AgAuF4 (I4/mcm): theory against experiment

Lattice constant c. Calculations give 10.94 Å with DFT-PBE, 10.59 Å with DFT (LDA), 10.77 Å with DFT (r2SCAN) and 10.69 Å with DFT-PBEsol. Measurements give 10.817 Å (synchrotron powder XRD).

Lattice constant a. Calculations give 5.705 Å with DFT-PBEsol, 5.899 Å with DFT-PBE, 5.522 Å with DFT (LDA) and 5.702 Å with DFT (r2SCAN). Experiment gives 5.791 Å (synchrotron powder XRD).

Volume. Calculations give 14.8 Å³/atom with vdW-DF-cx, 14.71 Å³/atom with DFT (r2SCAN), 14.8 Å³/atom with PET-MAD-S 1.6 (machine-learned potential), 15.26 Å³/atom with PBE+D3(BJ), 14.32 Å³/atom with r²SCAN+rVV10, 14.49 Å³/atom with DFT-PBEsol, 15.86 Å³/atom with DFT-PBE, 15.82 Å³/atom with hybrid DFT (HSE06), 15.09 Å³/atom with PET-OMat-S+D3(BJ) (machine-learned potential), 15.02 Å³/atom with rev-vdW-DF2, 15.77 Å³/atom with SevenNet-l3i5 (machine-learned potential), 13.99 Å³/atom with PBEsol+D3(BJ), 14.83 Å³/atom with vdW-DF3-opt2 and 15.75 Å³/atom with PBE0. Measurements give 15.12 Å³/atom (diffraction).